| Formula | Symmetry | Case | Method | Result | measured |
|---|---|---|---|---|---|
| KAuSeO6 | P312 | - | GGA-PBE | modulus of rigidity (Hill average) 26.50 GPa; E_VRH 68.23 GPa; single-crystal elastic constant C11 160.6 GPa; single-crystal elastic constant C12 70.96 GPa; single-crystal elastic constant C13 18.88 GPa | - |
| MgCdTe2 | P3m1 | - | PET-OMAD-S (machine-learned potential) | modulus of rigidity (Hill average) 12.00 GPa; E_VRH 32.52 GPa; single-crystal elastic constant C11 54.51 GPa; single-crystal elastic constant C12 31.82 GPa; single-crystal elastic constant C13 25.41 GPa; single-crystal elastic constant C33 61.71 GPa | - |
| CsRbTiBr3I3 | C2 | - | PET-OMAD-S (machine-learned potential) | modulus of rigidity (Hill average) 5.06 GPa; E_VRH 13.13 GPa | - |
| Eu2ZrTiO6 | P4/mmm | - | MACE-MPA-0 (machine-learned potential) | modulus of rigidity (Hill average) 91.75 GPa; E_VRH 232.3 GPa; single-crystal elastic constant C11 320.4 GPa; single-crystal elastic constant C12 92.19 GPa; single-crystal elastic constant C13 87.83 GPa; single-crystal elastic constant C33 314.5 GPa | - |
| BiAsSeTe2 | R3m | - | optB88-vdW | modulus of rigidity (Hill average) 18.95 GPa; E_VRH 47.29 GPa; single-crystal elastic constant C11 78.27 GPa; single-crystal elastic constant C12 19.18 GPa; single-crystal elastic constant C13 19.62 GPa | - |
| ordered ZnS0.75Te0.25 | P3m1 | - | PET-MAD-S 1.6 (machine-learned potential) | modulus of rigidity (Hill average) 30.87 GPa; E_VRH 80.10 GPa; single-crystal elastic constant C11 107.7 GPa; single-crystal elastic constant C12 47.57 GPa; single-crystal elastic constant C13 38.01 GPa; single-crystal elastic constant C33 130.4 GPa | - |
| PbHfO3 | Pm-3m | using the PbTiO3 cell parameters | r²SCAN | modulus of rigidity (Hill average) 129.9 GPa; E_VRH 343.6 GPa; single-crystal elastic constant C11 631.7 GPa; single-crystal elastic constant C12 167.8 GPa; single-crystal elastic constant C44 86.33 GPa | - |
| cubic BaZrO3 | - | initial space group R3m | MACE-MPA-0 (machine-learned potential) | modulus of rigidity (Hill average) 85.48 GPa; E_VRH 215.4 GPa; single-crystal elastic constant C11 285.2 GPa; single-crystal elastic constant C12 81.89 GPa; single-crystal elastic constant C44 76.12 GPa; relative energy E_rel (reference: Pm-3m structure) 0.00 meV/atom | shear modulus 103 GPa, Young's modulus 240.5 GPa (polycrystal, 96% dense, 298 K) |
| half-Heusler TaFeSb | F-43m | - | MACE-MPA-0 (machine-learned potential) | modulus of rigidity (Hill average) 68.03 GPa; E_VRH 185.5 GPa; single-crystal elastic constant C11 352.6 GPa; single-crystal elastic constant C12 163.3 GPa; single-crystal elastic constant C44 54.42 GPa; polycrystalline Poisson's ratio ν (Hill average) 0.363 | - |
| ScCuOS | Pmm2 | - | MACE-MPA-0 (machine-learned potential) | modulus of rigidity (Hill average) 46.48 GPa; E_VRH 119.5 GPa; polycrystalline Poisson's ratio ν (Hill average) 0.286; v_L (polycrystal) 5.929 km/s; v_t (polycrystal) 3.247 km/s; Debye temperature Θ_D from the average sound velocity 439.6 K | - |
| Cd5HgTe6 | P3m1 | - | Stillinger-Weber (force field) | modulus of rigidity (Hill average) 18.94 GPa; E_VRH 49.49 GPa; single-crystal elastic constant C11 69.26 GPa; single-crystal elastic constant C12 30.87 GPa; single-crystal elastic constant C13 27.61 GPa; single-crystal elastic constant C33 72.44 GPa | - |
| FeSi-type RuSi | P213 | - | GGA-PBE | modulus of rigidity (Hill average) 100.6 GPa; E_VRH 259.9 GPa; single-crystal elastic constant C11 294.1 GPa; single-crystal elastic constant C12 164.8 GPa; single-crystal elastic constant C44 135.3 GPa | - |